Ba3Hf3GeS10 in P-1
functional: r²SCAN+rVV10
E_form: -1.90 eV atom⁻¹

PrCd3 in Fm-3m
functional: r²SCAN
E_form: -0.36 eV atom⁻¹
experiment: formation enthalpy -155.2 kJ/mol (298 K, solution calorimetry in liquid Sn)

Ti3Rh in Pm-3n
functional: r²SCAN+rVV10
E_form: -0.44 eV atom⁻¹

Na2Pd3S4 in Fmmm
functional: r²SCAN+rVV10
E_form: -0.67 eV atom⁻¹

Ca3P2 in Pnma
functional: r²SCAN+rVV10
E_form: -1.34 eV atom⁻¹
experiment: Ca3P2 (phase not stated): formation enthalpy -1.05 eV/atom (single crystal, 298 K)

BaCo2In6Ga3 in P6/mmm
functional: GGA-PBEsol
E_form: -0.30 eV atom⁻¹

NbRhGe in Pnma
functional: r²SCAN
E_form: -0.67 eV atom⁻¹

Cr2Se3 in R-3c
functional: r²SCAN+rVV10
E_form: -0.82 eV atom⁻¹
experiment: Cr2Se3 (γ): formation enthalpy -246.7 kJ/mol (298 K)

K2AgAsBr6 in Fm-3m
functional: r²SCAN+rVV10
E_form: -1.05 eV atom⁻¹

SrPdIn2 in Cmcm
functional: r²SCAN
E_form: -0.70 eV atom⁻¹

TaI2OF5 in Cm
functional: rev-vdW-DF2
E_form: -2.15 eV atom⁻¹

epsilon-GaSe
functional: r²SCAN
E_form: -0.69 eV atom⁻¹
experiment: formation enthalpy -159 kJ/mol (298 K)

CaC6 in R-3m
functional: r²SCAN
E_form: -0.06 eV atom⁻¹

BaSb3Te4 in Pm-3m
functional: GGA-PBEsol
E_form: -0.34 eV atom⁻¹

MgPtBi in F-43m
functional: r²SCAN+rVV10
E_form: -0.57 eV atom⁻¹

Mg2RuGe in P63/mmc
functional: r²SCAN
E_form: -0.26 eV atom⁻¹

SmCo2O2 in C2/m
functional: r²SCAN
E_form: -1.48 eV atom⁻¹

LiCuS in R-3m
functional: HSE
E_form: -0.87 eV atom⁻¹

CaNiN in P4/mmm
functional: r²SCAN
E_form: -0.73 eV atom⁻¹

Sr2BiNbO6 in Pc
functional: r²SCAN
E_form: -2.69 eV atom⁻¹

cotunnite-type SrH2 in Pnma
functional: r²SCAN+rVV10
E_form: -0.69 eV atom⁻¹
experiment: formation enthalpy -42.3 kcal/mol (distorted PbCl2 type)

LaFe2Ge2 in I4/mmm
functional: r²SCAN+rVV10
E_form: -0.45 eV atom⁻¹

TlSiH2Cl in P21/m
functional: r²SCAN+rVV10
E_form: -0.43 eV atom⁻¹

LiClO4 in Pnma
functional: HSE
E_form: -0.56 eV atom⁻¹
experiment: formation enthalpy -91 kcal/mol (298 K)

Mg2P in Fm-3m
functional: GGA-PBEsol
E_form: -0.30 eV atom⁻¹

AgBiSBr2 in Cmcm
functional: r²SCAN+rVV10
E_form: -0.57 eV atom⁻¹

CaRhIn in Pnma
functional: r²SCAN
E_form: -0.61 eV atom⁻¹

HfGeAs in P4/nmm
functional: r²SCAN
E_form: -0.71 eV atom⁻¹

BrF5 in I4
functional: r²SCAN
E_form: -0.98 eV atom⁻¹

LiBaBi in P63/mmc
functional: r²SCAN+rVV10
E_form: -1.03 eV atom⁻¹

CuBe2InTe4 in I-4
functional: r²SCAN
E_form: -0.40 eV atom⁻¹

Pb3InTe4 in R-3m
functional: r²SCAN+rVV10
E_form: -0.44 eV atom⁻¹